Compound; Symmetry; Case; Method; Remark; V/N [Å^3/atom]; observed
B1 Nb4 Ni2; Fd3̄m; -; DFT (PBE); -; 14.8; -
N3 Ti2 Zr1; C2/m; (010) in-plane biaxial strain of -1.2%; DFT (PBEsol); -; 10.0; -
Al1 Ga1 La2 O6; P4/mmm; -; MACE-MPA-0 (machine-learned potential); -; 11.5; -
2H-gallium antimonide; -; -; CHGNet 0.3.0 (machine-learned potential); -; 29.8; -
Nb1 Re1 S8 W2; P3m1; -; PBE+D3(BJ); -; 17.6; -
Mo2Se3Te; P3m1; -2% biaxial strain in the (0001) plane; PET-OMAD-S+D3(BJ) (machine-learned potential); -; 19.1; -
Al3 O6 Sc1; R3; -; SevenNet-0 (machine-learned potential); -; 9.5; -
Ni7 Pd1; P2/m; (001) in-plane biaxial strain of +3%; DFT (PBEsol); -; 11.4; -
AgCdVO4; Pnma; -3.6% uniaxial strain along [001]; SevenNet-0 (machine-learned potential); -; 13.9; unstrained AgCdVO4 (Pnma): volume = 13.29 Å³/atom (diffraction)
N5 Ti3 V2; Immm; -1.5% uniaxial deformation along [100]; r2SCAN meta-GGA; -; 9.1; -
Al1 O7 Sc1 Si2; C2; -; rigid-ion Morse (force field); -; 10.7; -
Ba2 O6 Ti1 Zr1; Pmm2; (001) in-plane biaxial strain of +1%; DFT-LDA; -; 13.7; -
Co4 Fe2 Mn1 Ni5; Pmm2; (001) in-plane biaxial strain of +1.6%; DFT (PBE); -; 11.3; -
Co1 Ga1 Ho1; Pnma; -; DFT (PBE); -; 17.6; -
As2 Ga1 In1; Aem2; -; DFT (PBEsol); -; 25.3; -
Al1 Bi1 O6 Pb2; Fm3̄m; 4 GPa; DFT (PBEsol); -; 12.4; -
C1 N4 Si2; Aea2; (001) in-plane biaxial strain of +2.4%; MACE-MPA-0+D3(BJ) (machine-learned potential); -; 13.8; -
TlO4Cl; F-43m; -1.5% biaxial strain in the (001) plane; PET-OMAD-S (machine-learned potential); -; 17.8; unstrained TlO4Cl (F-43m): volume = 18.36 Å³/atom (diffraction)
As1 Ga1 In1 Sb1; Cm; -; DFT (PBEsol); -; 28.4; -
full-Heusler FeCo₂In; -; +1% uniaxial deformation along [111]; DFT (PBEsol); -; 12.8; unstrained FeCo2In (Fm-3m): volume = 11.67 Å³/atom (diffraction)
Lu2 Ru3 Si5; Ibam; -; r2SCAN meta-GGA; -; 15.8; Lu2 Ru3 Si5 (P4/mnc): volume = 15.69 Å³/atom (diffraction)
CaCuO2; P4/mmm; -4.5% biaxial strain in the (100) plane; DFT (PBEsol); -; 10.8; -
Zn5S2SeTe2; C222; -; DFT-LDA; -; 22.6; -
Al3 As5 Ga3 Sb1; P3m1; (0001) in-plane biaxial strain of +2%; DFT-LDA; -; 23.9; -
N5 Sc4 Y1; C2/m; -; DFT (PBE); -; 12.2; -
HfZrSi2; P21/c; -3% uniaxial strain along [001]; DFT (PBEsol); -; 16.8; -
ZrO2; P42/nmc; at 7.5 GPa; DFT (PBEsol); -; 10.7; ZrO2 (P42/nmc) at ambient pressure: volume = 11.16 Å³/atom (diffraction)
YVO3; Pm-3m; -; DFT (PBE); not the ground state; 11.2; YVO3 (Pnma): volume = 11.14 Å³/atom (diffraction)
TiCo6Ge3Si3; P3m1; -3% biaxial strain in the (0001) plane; DFT (PBE); -; 11.8; -
Ge5Si; P3m1; +2% biaxial strain in the (0001) plane; DFT (PBEsol); -; 23.1; -
rhombohedral BTO; R3m; -; SevenNet-0 (machine-learned potential); -; 13.5; volume = 12.84 Å³/atom (diffraction)
ThGeO₄ (thorium germanate); I4₁/amd; -; r2SCAN meta-GGA; -; 14.4; volume = 14.24 Å³/atom (diffraction)